Calculated properties

cubic AlSb [F-43m, #216], uniaxial ε_[111] = -3%, ε⊥ = 0 by r2SCAN meta-GGA → energy relative to the unstrained cell 9.478 meV/atom, uniaxial stress, positive in tension -3.482 GPa
triclinic SnC2N2S2 [P-1, #2] by rVV10 → volume 20 Å³/atom; vs experiment: volume 19.85 Å³/atom (diffraction)
orthorhombic Al2CuZr [Cmcm, #63] by r2SCAN meta-GGA → energy of formation -0.5 eV/atom
cubic GaIr7 [Fm-3m, #225] by GGA-PBEsol → energy of formation -0.1 eV/atom
cubic GaAg3 [Pm-3m, #221] by r2SCAN meta-GGA → lowest optical phonon at the zone centre (negative if imaginary) 84.67 cm⁻¹
trigonal Zn2Cd3MgS6 [P3m1, #156] by r2SCAN meta-GGA → mean electron mass 0.20 m_e
cubic IrGe [P213, #198], lattice fixed to that of CoGe by r2SCAN meta-GGA → density of states within about 0.2 eV of the Fermi level 0.090 states/eV per atom
rock salt ZrC, under uniaxial strain of +1% in the [111] direction by GGA-PBEsol → lowest optical phonon at the zone centre (negative if imaginary) 433.2 cm⁻¹
cubic NiS [F-43m, #216] by GGA-PBEsol → energy of formation -0.4 eV/atom; vs experiment: NiS (α): formation enthalpy -82 kJ/mol
monoclinic ordered Ta0.75Nb0.25As [C2, #5] by GGA-PBEsol → energy of formation -0.6 eV/atom
monoclinic Fe2MgO3 [C2/m, #12], at 4.5 gigapascals by HSE06 hybrid DFT (remark: not the ground state; doubtful) → volume 10 Å³/atom
FrK2F3 [P-3m1], +2.4% uniaxial strain along [0001] by r2SCAN meta-GGA → lattice constant a 3.940 Å, lattice constant c 9.922 Å, density 4.458 g/cm³, mean distance to the nearest neighbour 2.768 Å, shortest distance from F to its first shell of neighbours 2.717 Å, longest distance from F to its first shell of neighbours 3.020 Å
tetragonal SnIrCa [P4/nmm, #129], at 6 gigapascals by PET-OMAD-S (machine-learned potential) → lowest optical phonon at the zone centre (negative if imaginary) 89.08 cm⁻¹
KLaS2 [R-3m] by HSE06 hybrid DFT → lowest optical phonon at the zone centre (negative if imaginary) 91.02 cm⁻¹
hexagonal ZrSc2O [P63/mmc, #194] by SevenNet-0 (machine-learned potential) (remark: doubtful: it relaxed to a cell whose proportions differ from the given one's by over 8%; without LO-TO splitting) → top optical phonon 291 cm-1
L12 AlCu3 [Pm-3m, #221] by r2SCAN meta-GGA → calculated band gap 0.0 eV
tetragonal AuIr2 [I4/mmm, #139] by r2SCAN+SOC → density of states within about 0.2 eV of the Fermi level 1.044 states/eV per atom, mean Fermi velocity 3.385 10⁵ m/s
TaNO [C2/m] by BLYP (remark: doubtful: it includes the strain energy of another functional's geometry) → energy of formation -2.0 eV/atom
wurtzite MgTe [P63mc, #186], +3% [11-20]/[1-100] shear strain by r2SCAN meta-GGA → mean distance to the nearest neighbour 2.793 Å, shortest distance from Te to its first shell of neighbours 2.793 Å, longest distance from Te to its first shell of neighbours 2.806 Å
tetragonal LiSbTe2 [P4mm, #99] by GGA-PBEsol → volume 28 Å³/atom
monoclinic BiBaAs [P21/m, #11] by GGA-PBEsol → volume 32 Å³/atom
trigonal ordered Ba0.5Ca0.5AgP [P-3m1, #164] by PET-OMAD-S (machine-learned potential) → shear modulus (Hill average) 35.12 GPa, Young's modulus (Hill average) 88.41 GPa, elastic constant C11 137.0 GPa, elastic constant C12 48.01 GPa, elastic constant C13 36.46 GPa, elastic constant C33 69.03 GPa
tetragonal CuCo2MnN [P4/mmm, #123] by PET-OMat-S (machine-learned potential) → lowest optical phonon at the zone centre (negative if imaginary) 151.8 cm⁻¹
tetragonal Ni2C [I4/mcm, #140] by AM05 → density of states within about 0.2 eV of the Fermi level 0.419 states/eV per atom
tetragonal Mo2HfCN2 [I4mm, #107] by MACE-MPA-0 (machine-learned potential) → elastic constant C44 95.40 GPa, Poisson's ratio (Hill average) 0.333, longitudinal speed of sound in a polycrystal 6.968 km/s, transverse speed of sound in a polycrystal 3.486 km/s, elastic Debye temperature 523.3 K
NiCu3Ag2 [P-3m1], +1% uniaxial strain along [0001] by optB88-vdW → volume 14 Å³/atom
Sn2TiSe4Te2 [C2/m] by HSE06+D3(BJ) → energy of formation -0.6 eV/atom
rhombohedral ordered In0.2Al0.8Sb0.2As0.8 [R3m, #160], biaxial ε∥ = +0.5%, (11-20) plane by HSEsol+SOC → volume 25 Å³/atom
monoclinic ordered WTiSi1.5Ge0.5 [Pm, #6] by GGA-PBEsol → phonon-limited resistivity at 300 K 18 μΩ cm
KPbIrH6 [P3m1] by DFT-LDA → volume 12 Å³/atom
trigonal ordered ZrW0.5Mo1.5N3 [P312, #149] by HSE06 hybrid DFT → calculated band gap 0.0 eV
CaGaH5 [P21] by HSE06 hybrid DFT → calculated band gap 3.3 eV